{"formula": "C4 Cr4 Y1", "sg": "I4/m, No. 87", "xc": "PBEsol+SOC", "calculated band gap [eV]": 0.0}
{"formula": "ordered Mg0.25Cd0.25Hg0.5Se", "sg": "Pmm2, No. 25", "xc": "DFT-PBEsol", "lowest optical phonon at the zone centre (negative if imaginary) [cm⁻¹]": 22.86}
{"formula": "As1 N3 O2 Si4", "sg": "P1, No. 1", "case": "P1-ordered, unlike-pair fraction 54%", "xc": "DFT (r2SCAN)", "volume [Å³ per atom]": 13}
{"formula": "Ag1 Al1 Cu1 Lu1", "sg": "F-43m, No. 216", "xc": "PET-OMat-S (machine-learned potential)", "formation energy [eV per atom]": -0.3}
{"formula": "ordered In0.5Al0.5P", "sg": "P3m1, No. 156", "xc": "WC", "remark": "doubtful: it includes the strain energy of another functional's geometry", "formation energy [eV per atom]": -0.4}
{"formula": "VMn4Mo5", "sg": "P4/mmm", "xc": "DFT-PBEsol", "volume [Å³ per atom]": 13}
{"formula": "Heusler MnCo2Si", "case": "(001) in-plane biaxial strain of -1.2%", "xc": "DFT-PBEsol", "magnetic moment [μB per atom]": 1.2, "experiment": "unstrained MnCo2Si (L2_1 full Heusler, Fm-3m): saturation moment per atom = 1.248 μB (100 K, SQUID magnetometry)"}
{"formula": "S5 Te1 Zn6", "sg": "C2, No. 5", "xc": "PET-OMat-S+D3(BJ) (machine-learned potential)", "remark": "without LO-TO splitting", "highest zone-center phonon [cm⁻¹]": 328}